Cu1 In1 Mg2 Se4 (space group I-4), at a pressure of 6 GPa by HSE06 => computed band gap 2.28 eV
Ag3 Cd3 Mg2 (space group P-6m2) by r²SCAN+rVV10 => computed band gap 0.00 eV
ordered Zr0.75Ti0.25As (space group P3m1), at a pressure of 2.5 GPa by HSE06 => computed band gap 0.00 eV
Ba1 O12 Sc2 Se4 (space group P-1) by HSEsol => computed band gap 5.55 eV
MgHgZnSe3 (space group Imm2) by HSE06 => computed band gap 1.60 eV
In1 Mg1 Ni1 Rh1 (space group F-43m) by HSE06 => computed band gap 0.00 eV
ordered Al0.875In0.125P (space group P-3m1) by MS-PBEl => computed band gap 0.00 eV
Pb5 S1 Te5 Zn1 (space group P3m1) by PBE0 => computed band gap 1.65 eV
F1 Lu1 S1 (space group P4/nmm) by HSE06 => computed band gap 2.34 eV
scheelite-type BaMoO4 (space group I41/a), biaxially strained by -3% in the (001) plane by HSE06 => computed band gap 5.77 eV [measured: BaMoO4 (I41/a): optical gap 4.43 eV (at an unstated temperature, by optical absorption, on a single crystal)]
C1 Ge1 Pb1 (space group Ima2), at a pressure of 9 GPa by PBEsol => computed band gap 0.00 eV
C6 N4 (space group P21/c) by rev-vdW-DF2 => computed band gap 2.02 eV
La2Sc2HfZrPt4 (space group C222), +4.5% shear strain between [100] and [001] by r²SCAN+SOC => computed band gap 0.00 eV
Al1 O6 V2 (space group C2/m) by PBEsol+DMFT => computed band gap 0.00 eV
Mn1 O3 Zn2 (space group P-3m1) by HSE06 => computed band gap 1.56 eV
Ba2 Bi1 Hg1 Sb1 (space group Cmc21) by HSE06 => computed band gap 0.26 eV
Pd2 S1 (space group P63/mmc) by HSE06 => computed band gap 0.00 eV
NaZr2Cl6 (space group P-31m), on the lattice of NaTi2Cl6 by PBEsol+SOC => computed band gap 0.00 eV
TaNbSe5 (space group Pm) by HSE06 => computed band gap 0.00 eV
C14H12N2S4 (space group P-1), at a pressure of 2 GPa by DD-r²SCANH => computed band gap 2.13 eV
zincblende ZnTe, +3.6% shear, axes [110] and [001] by PBEsol => computed band gap 1.13 eV [measured: unstrained ZnTe (F-43m): band gap 2.39 eV (2 K)]
Ag1 Gd2 Zn1 (space group P4/mmm), biaxially strained by -2% in the (001) plane by MS-B86bl => computed band gap 0.00 eV
NiCu3Ru5 (space group Imm2) by PBEsol => computed band gap 0.00 eV
3R-CuInO2, +1.5% shear, axes [1-100] and [11-20] by HSE06 => computed band gap 1.70 eV
As2 Cu1 In3 Se2 (space group P-4m2) by HSE06 => computed band gap 0.50 eV
As1 Lu1 O4 (space group I41/a), with the lattice vectors of LuVO4 by HSE06 => computed band gap 5.73 eV
Lu2FeIn (space group P4/mmm), on the lattice of Sc2FeIn by r2SCAN => computed band gap 0.00 eV
Ag1 Se2 Y1 (space group P-421m) by MS-B86bl => computed band gap 1.17 eV
In3Ga3Sb5As (space group Pm) by HSEsol => computed band gap 0.32 eV
Sr2SeI2 (space group R-3m) by LDA (VWN) => computed band gap 2.82 eV
Ni5 Ti3 (space group Cmmm) by PBEsol => computed band gap 0.00 eV
Ca5P8 (space group C2/m), +2% biaxial strain in the (001) plane, other dimensions held by DSH => computed band gap 2.06 eV